First-principles data

- cubic Li2O (space group #225): LDA computed band gap 4.84 eV; vs experiment: band gap = 8.0 eV
- trigonal ordered Ga0.5Al0.5N (space group #156), (0001) plane strained biaxially by +1.2%: GGA-PBEsol longitudinal speed of sound in a polycrystal 8.419 km/s, transverse speed of sound in a polycrystal 4.885 km/s, elastic Debye temperature 722.6 K
- hexagonal Be (space group #194): r²SCAN resistivity from phonons at 300 K (along c) 3.929 μΩ cm, electron-phonon coupling constant λ 0.164, electrons' mean free path at 300 K 68.76 nm; vs experiment: resistivity = 3.67 μΩ cm (single crystal, along c, 273 K, 99.99 wt% pure), electron–phonon coupling constant = 0.24 (recommended thermodynamic lambda)
- orthorhombic SrLaBi (space group #44): vdW-DF (remark: doubtful: it includes the strain energy of another functional's geometry) formation energy -0.70 eV/atom
- tetragonal Ga2ScN3 (space group #119), lattice fixed to that of Ga2AlN3: optB88-vdW hole mass (harmonic mean over directions) 0.930 m_e
- Cu (space group Fm-3m), at 1.5 GPa: GFN1-xTB (tight binding) volume 13.7 Å³/atom; vs experiment: Cu (Fm-3m) at ambient pressure: volume = 11.79 Å³/atom (293 K, diffraction)
- cubic NaCl (space group #225), lattice fixed to that of NaBr: GW (G0W0 from LDA) computed band gap 7.49 eV; vs experiment: unstrained NaCl (Fm-3m): band gap = 8.6 eV (298 K)
- tetragonal TiMoN (space group #109): PW91 (remark: doubtful: it includes the strain energy of another functional's geometry) formation energy -0.85 eV/atom
- trigonal PbGaSnH (space group #156): LDA (remark: doubtful: it includes the strain energy of another functional's geometry) formation energy 0.13 eV/atom
- W3Ag (space group Cmmm): GGA-PBE volume 16.5 Å³/atom
- half-Heusler ScNiSb: GGA-PBEsol volume 18.3 Å³/atom
- rhombohedral Y2HfB6 (space group #166): GGA-PBEsol bulk modulus 200 GPa